Simulation summary

* Fe2Co, thin film exposing the (010) face, about 8 Å thick ({110} on the underlying cubic axes), with Ru for the outermost Fe: GGA-PBEsol mean distance to the nearest neighbour 2.405 Å, height between the outermost atoms 7.167 Å, distance from a replaced site to the nearest atom of the rest of the film 2.426 Å
* trigonal Sn3S4Te2 [P3m1]: PBE+D3(BJ) density of states within about 0.4 eV of the Fermi level 0.326 states/eV per atom
* tetragonal LaAlO3 (lanthanum aluminum oxide) [I4/mcm], (100) slab, 5.4 Å film: PBEsol+D3 (remark: doubtful: it includes the strain energy of another functional's geometry) surface energy 1.77 J/m²
* orthorhombic GeS [Pnma], sheet, 5 layers: DFT-LDA electron affinity 3.93 eV [measured: GeS (Pnma): electron affinity = 4.11 eV (photoemission ionisation energy minus band gap)]
* Mo2Re [Fmmm]: PET-OMat-S (machine-learned potential) volume 15.5 Å³ per atom
* (101)-oriented β-BaZn2As2 surface [I4/mmm], 3.9 Å film: PET-MAD-S 1.6 (machine-learned potential) surface energy 0.60 J/m²
* monoclinic MnFe2CoNi2 [P2/m]: DFT-LDA density of states within about 0.2 eV of the Fermi level 0.932 states/eV per atom, spin polarisation near the Fermi level -40.27 %, largest spin moment on one atom 3.030 μB
* tetragonal Ga2S2Te [I41md]: r²SCAN lattice constant a 7.140 Å, lattice constant c 10.23 Å
* monoclinic ordered LaBr0.5Cl2.5 [Pm]: GGA-PBEsol transverse speed of sound in a polycrystal 2.089 km/s, elastic Debye temperature 232.3 K
* rhombohedral AgInTe2 (silver indium ditelluride) [R-3m], (11-20) slab, 6.3 Å film: GGA-PBEsol mean distance to the nearest neighbour 2.853 Å, distance between the film's outermost nuclei 4.062 Å, shortest distance between two atoms 2.828 Å
* (100)-oriented orthorhombic TiW2 surface [Fmmm], 6.3 Å film: r²SCAN computed band gap 0.00 eV
* bcc elemental iron, Mn_Fe, 1 in 32: GGA-PBEsol substitution energy 0.20 eV
* Al4N3P [P3m1], S substituting for P, 1 in 4: GGA-PBEsol lattice constant a 3.260 Å, lattice constant c 10.84 Å, mean distance from the doped site to its 4 nearest neighbours 2.294 Å, change in volume per atom -0.110 %
* (10-10)-oriented trigonal PtCu5 surface [P-3m1], 4.5 Å film: r²SCAN computed band gap 0.00 eV
* orthorhombic GeHf2O6 [C222]: GGA-PBE density 4.327 g/cm³, mean distance to the nearest neighbour 1.844 Å, lattice constant a 6.063 Å, lattice constant b 10.16 Å, lattice constant c 6.550 Å, mean distance from Hf to its 4 nearest neighbours 1.953 Å
* trigonal ordered Hg0.5Zn0.5S [P3m1], P_S (site 1 of 6), 1 in 18: r²SCAN computed widest gap near the Fermi level 0.490 eV, computed gap between filled and empty levels 0.000 eV
* tetragonal ordered Ba0.5Ca0.5Hf0.75Ti0.25O3 [P-4]: MACE-MPA-0 (machine-learned potential) highest zone-centre vibration of the computed cell 800.2 cm⁻¹, energy of mixing from BaCaTi2O6 and BaCaHf2O6 in the I-42m structure 6.860 meV/atom
* monoclinic TiSiO4 (titanium orthosilicate) [C2], Ga_Si, 1 in 6: GGA-PBEsol (remark: doubtful: the moment doesn't fit the electron count, so bands are partly filled on this k-mesh) net spin moment of the cell 0.779 μB, largest spin moment on one atom 0.121 μB
* cubic perovskite sodium tantalum oxide: DFT-LDA lattice constant a 3.919 Å, density 6.950 g/cm³, mean distance to the nearest neighbour 2.122 Å, mean distance from Ta to its 6 nearest neighbours 1.960 Å [measured: a = 3.88 Å (perovskite); NaTaO3 (Pnma): density = 7.127 g/cm³ (single crystal)]
* Zr6CN5 [P2/m], neutral N interstitial, 24-atom cell, from the pure elements: GGA-PBE (remark: doubtful: it includes the strain energy of another functional's geometry) formation energy 2.97 eV
* cubic Si5C3 [P-43m]: GGA-PBEsol formation energy 0.16 eV per atom
* NiSi2 [Fm-3m]: DFT-LDA density of states within about 0.4 eV of the Fermi level 0.291 states/eV per atom
* cubic AlSb (aluminium antimonide) [F-43m]: GLLB-SC computed band gap 2.03 eV [measured: band gap = 1.6 eV]
* tetragonal Bi2O2Te (bismuth oxytelluride) [I4/mmm], (101) slab, 11.4 Å film: GGA-PBEsol electron affinity 3.38 eV
* rock-salt lead(II) selenide [Fm-3m]: LAK (remark: doubtful: it includes the strain energy of another functional's geometry) formation energy -0.68 eV per atom [measured: formation enthalpy = -25.1 kcal/mol, or -0.544 eV/atom (298 K, hot-zone calorimetry)]
* (111)-oriented L12 La3In surface, 5.9 Å film: GGA-PBE density of states within about 0.2 eV of the Fermi level 1.389 states/eV per atom
* InAlO3 [C2/m]: GGA-PBE (remark: doubtful) hole mass (harmonic mean over directions) 0.838 m_e
* orthorhombic ordered TaSi0.5Ge0.5 [Imm2]: GGA-PBE density of states within about 0.4 eV of the Fermi level 0.423 states/eV per atom
* (10-10)-oriented hexagonal ordered Mg0.5Zn0.5Se surface [P63mc], 3.6 Å film: PET-OMAD-S (machine-learned potential) surface energy 0.34 J/m²
* InBAlAs3 [Imm2], (100) surface, 5.7 Å film: PET-OMat-S (machine-learned potential) surface energy 0.57 J/m²
* ZrTi3Si8 [Amm2], neutral Ti-on-Si antisite (next to 4 Si, 2 Ti and 2 Zr), 36-atom cell: r²SCAN density of states within about 0.4 eV of the Fermi level 0.352 states/eV per atom
* (001)-oriented tetragonal RuPd2NiGe2 surface [P-4m2], 6.5 Å film: GGA-PBEsol (remark: doubtful: it includes the strain energy of another functional's geometry) surface energy 1.37 J/m²